Computed values

Crystal	Space group	System	Functional	Remark	Result	expt.
Y6GaBi2	P-62m	Ga_{i}^0, 27-atom supercell, elemental reference states	r2SCAN+D3(BJ)-ATM	-	formation enthalpy -0.37 eV	-
MnFe2Co2	P3m1	Al_{Co} (site 4 of 4), 25% Al substitution	DFT-PBEsol	doubtful	a-axis length 2.485 Å; length of lattice vector c 19.66 Å; average distance from the impurity site to the 12 nearest atoms 2.503 Å; volumetric strain based on volume per atom 5.245 %	-
L12 FePd3	Pm-3m	Mn_{Pd}, 1 in every 24 substituted	DFT-r2SCAN	-	energy of substitution -0.41 eV	-
La2Pt3InSi4	P-4m2	V_{La}^0, 30-atom supercell, elemental reference states	r2SCAN+D3(BJ)	doubtful: it includes the strain energy of another functional's geometry	formation enthalpy 5.12 eV	-
ZrNi2Si3	C2/m	Zn_{Si} (5-fold site), 1 in every 24 substituted	PET-OMat-S (machine-learned potential)	-	energy of substitution 1.90 eV	-
InAl5Sb6	Pm	V_{Sb}^0 (site 5 of 6), 24-atom supercell, elemental reference states	DFT-HSE06	doubtful: it includes the strain energy of another functional's geometry	formation enthalpy 3.87 eV	-
In6AlP6Sb	R3m	V_{P}^0 (site 3 of 6), 42-atom supercell, elemental reference states	r2SCAN+rVV10	doubtful: it includes the strain energy of another functional's geometry	formation enthalpy 2.46 eV	-
tetragonal copper cadmium germanium selenide (100)	-	film 8.6 angstroms in thickness	DFT-r2SCAN	-	electron affinity (EA) 4.84 eV	-
V2RhC	P63/mmc	(11-20) surface, 7.1 Å film	DFT-PBEsol	-	surface energy σ 3.15 J m⁻²	-
AgBi3Te4	I4/mmm	-	DFT-r2SCAN	-	calculated energy band gap 0.00 eV	-
Ba2Au3CuAs4	C222	Ge_{As} (site 3 of 3), 1 in every 12 substituted	DFT-PBEsol	-	electronic density of states near the Fermi level (within about 0.4 eV) 0.357 states/eV per atom	-
Cu2ZnGeTe4	I-42m	Pb substituting for Cu, 1 in 8	DFT-PBEsol	-	calculated energy gap between occupied and unoccupied states 0.000 eV; calculated maximum gap around the Fermi energy 0.321 eV	-
TiPtGa	P63/mmc	Ta substituting for Ti, 1 in 12	LDA (VWN)	-	electronic density of states near the Fermi level (within about 0.4 eV) 0.676 states/eV per atom	-
ordered Zr1.25Ti0.75N	Pmm2	Ti_{Zr}^0 (site 3 of 4), 36-atom supercell, elemental reference states	DFT-r2SCAN	-	formation enthalpy -0.11 eV	-
CoPt5	Cmmm	-	N12	-	electronic density of states near the Fermi level (within about 0.2 eV) 1.370 states/eV per atom; spin polarization around the Fermi energy -32.73 %; largest atomic spin magnetic moment 1.935 μ_B	-
Ta6Ru5Rh	-	(100) slab, ~12 Å slab cut parallel to the {110} planes of the tetragonal parent structure	DFT-PBEsol	-	a-axis length 4.282 Å; unit-cell parameter b 6.972 Å; average nearest-neighbor distance ⟨dNN⟩ 2.624 Å; height difference Δz between the highest and lowest atoms 10.53 Å	-
Zr3GeO8	I-42m	Ti substituting for Zr (8-fold site), 1 in 12	r2SCAN+SOC	-	energy of substitution 2.46 eV	-
ScSbO4	C2/c	Se_{O} (next to 2 Sb and 1 Sc), 1 in every 16 substituted	r2SCAN-L	-	calculated maximum gap around the Fermi energy 2.112 eV; calculated energy gap between occupied and unoccupied states 2.112 eV	-
CrSnO2	P63/mmc	-	DFT-r2SCAN	-	a-axis length 3.058 Å; length of lattice vector c 13.09 Å	-
InAlP2	Cm	-	evGW0@r2SCAN	-	calculated maximum gap around the Fermi energy 2.205 eV; calculated energy gap between occupied and unoccupied states 2.205 eV	In0.5Al0.5P (zincblende random alloy, F-43m): smallest direct gap = 2.6 eV (film, low-temperature optical absorption)
VMoO5	P4/n	Au substituting for Mo, 1 in 4	DFT-PBEsol	-	energy of substitution 6.61 eV	-
magnesium tantalate (MgTa2O6)	P42/mnm	Re_{Ta}, 1 in every 8 substituted	DFT-HSE06	doubtful	calculated maximum gap around the Fermi energy 1.369 eV	MgTa2O6 (P42/mnm): optical gap = 4.28 eV (at an unstated temperature, from the absorption edge in transmission, on a single crystal)
WRh2	Pnma	(010) surface, 4.3 Å film	DFT-PBEsol	-	electronic density of states near the Fermi level (within about 0.2 eV) 1.164 states/eV per atom	-
Cr	Pm-3n	Lu substituting for Cr (14-fold site), 12.5% Lu	SCAN	-	electronic density of states near the Fermi level (within about 0.4 eV) 1.046 states/eV per atom	-